ilmenite CdSnO3 (space group R-3); hybrid DFT (HSE06); calculated lowest direct band-gap energy E_dir 2.880 eV [measured: band gap 3.07 eV (ilmenite)]
strontium calcium lead telluride (Sr2CaPbTe4) (space group P2/m), +0.5% uniaxial strain along [001]; LAK; calculated lowest direct band-gap energy E_dir 2.615 eV
GaAlAsSb (space group R3m); PBEsol0; calculated lowest direct band-gap energy E_dir 1.116 eV
Ruddlesden-Popper Ba2O4Zr, at 9 GPa; B3LYP; calculated lowest direct band-gap energy E_dir 5.220 eV
indium scandium oxide (InScO3) (space group Imma), on the lattice of YScO3; DD-RSH-CAM; calculated lowest direct band-gap energy E_dir 3.665 eV
bixbyite Al2O3 (space group Ia-3); LC-ωPBE+SOC; calculated lowest direct band-gap energy E_dir 13.13 eV [measured: Al2O3 (α, R-3c): band gap 8.7 eV (single crystal)]
GaAlAs2 (space group I-42d), on the lattice of GaAlP2; DFT (r2SCAN); calculated lowest direct band-gap energy E_dir 1.588 eV
O2Si (space group C222_1), +2.4% shear strain between [100] and [010]; DFT (r2SCAN); calculated lowest direct band-gap energy E_dir 6.332 eV [measured: unstrained O2Si (P42/mnm): optical gap 8.75 eV (single crystal, 290 K, optical absorption threshold)]